Calculated properties

PBEsol run on LaAuSi2 (space group R-3m) finished: computed E_gap = 0.00 eV
PET-OMat-S (machine-learned potential) run on PdCo3GeSi3 (space group R3) finished: mean atomic volume = 12.1 Å3/atom
LDA run on Cs2YbCl4 (space group I4/mmm), -0.75% biaxial strain in the (001) plane finished: mean atomic volume = 31.8 Å3/atom
PBEsol run on BaYTe2F (space group P4/mmm) finished: mean atomic volume = 30.8 Å3/atom
optB88-vdW run on Ta2MoSe4Te2 (space group P3m1), -1.2% uniaxial strain along [11-20] finished: density of states within about 0.2 eV of the Fermi energy = 0.740 states/eV per atom
r2SCAN run on SrAg6F8 (space group R-3), +1.5% uniaxial strain along [1-100] (remark: without LO-TO splitting) finished: maximum zone-center phonon frequency (no LO-TO splitting) = 367 cm⁻¹
G0W0+BSE run on ScAlB2N4 (space group Pm) finished: binding energy of the lowest zero-momentum exciton = 0.396 eV, index of refraction n at a wavelength of 589 nm accounting for electron-hole attraction = 2.385
r²SCAN+D3(BJ)-ATM run on Ca2ScO3Cl (space group P4/nmm) finished: formation energy = -3.33 eV per atom
PBEsol run on SrAgSn3 (space group I4mm) finished: bulk resistivity at room temperature = 29.4 μΩ cm
rVV10 run on Cu2SbAsS8 (space group C2) finished: compression modulus = 21 GPa
PBEsol run on MgMnC2O6 (space group R-3), -1.5% biaxial strain in the (10-10) plane, other dimensions held finished: largest local spin magnetic moment μ_spin = 4.306 Bohr magnetons, energy relative to the unstrained structure = 3.568 meV atom⁻¹, mean in-plane stress σ∥ (positive = tensile) = -4.087 GPa
PBE0 run on wurtzite InSb, +1.5% uniaxial strain along [0001] finished: mean atomic volume = 35.1 Å3/atom [experiment: unstrained InSb (F-43m): volume = 34.12 Å³/atom (diffraction)]
r2SCAN run on Sr3GaO (space group Pm-3m) finished: formation energy = -1.37 eV per atom
HSE06 run on Pt2Ni4AlGe5 (space group I4/mmm) finished: mean atomic volume = 13.4 Å3/atom
PBEsol run on TiIr5P (space group P4/mmm) finished: elastic constant C33 = 507.4 GPa, elastic constant C44 = 155.7 GPa, Poisson's ratio (Voigt–Reuss–Hill average) = 0.278, polycrystalline longitudinal sound velocity = 5.515 km s⁻¹, transverse wave speed cT in a polycrystalline solid = 3.060 km s⁻¹, Debye characteristic temperature from elastic data = 419.4 K
HSE06 run on Ti2Al (space group P63/mmc) finished: softest optical mode frequency at q = 0 (negative if unstable) = 138.0 cm⁻¹
r²SCAN+D3(BJ) run on CdI2-type NiO2, +0.75% uniaxial strain along [1-100] finished: mean atomic volume = 9.7 Å3/atom
PBEsol run on HgScAu2Si2 (space group P-6m2), +1.5% biaxial strain in the (0001) plane (remark: without LO-TO splitting) finished: maximum zone-center phonon frequency (no LO-TO splitting) = 314 cm⁻¹
r2SCAN run on ScHf3Zr2 (space group P-62m) (remark: without LO-TO splitting) finished: maximum zone-center phonon frequency (no LO-TO splitting) = 221 cm⁻¹
HSE06 run on MgZnSSe (space group Pmm2), +1% biaxial strain in the (001) plane finished: mean atomic volume = 23.1 Å3/atom
PBEsol run on Na2LiLu3S6 (space group C2/m) finished: polycrystalline longitudinal sound velocity = 4.326 km s⁻¹, transverse wave speed cT in a polycrystalline solid = 2.572 km s⁻¹, Debye characteristic temperature from elastic data = 310.3 K
PBEsol+SOC run on ZrAl2Si (space group I-4m2) finished: formation energy = -0.51 eV per atom
MS2 run on Mg2NiCu (space group Fm-3m) finished: density of states within about 0.2 eV of the Fermi energy = 0.428 states/eV per atom, average band velocity magnitude at EF = 7.712 10⁵ m/s
BEEF-vdW run on YH2S2Cl (space group P2_1/m) (remark: doubtful) finished: reciprocal of the direction-averaged inverse hole effective mass = 1.013 m_e